How well do first-principles methods describe NdGa2 (P6/mmm)?

### Volume
| source | value | notes |
|---|---|---|
| experiment | 22.69 Å³/atom | diffraction |
| experiment | 22.55 Å³/atom | diffraction |
| r2SCAN | 22.46 Å³/atom | calculated |

### Formation energy
| source | value | notes |
|---|---|---|
| experiment | -216.3 kJ/mol, or -0.7473 eV/atom | formation enthalpy, high-temperature direct synthesis calorimetry |
| r2SCAN | -0.815 eV/atom | calculated |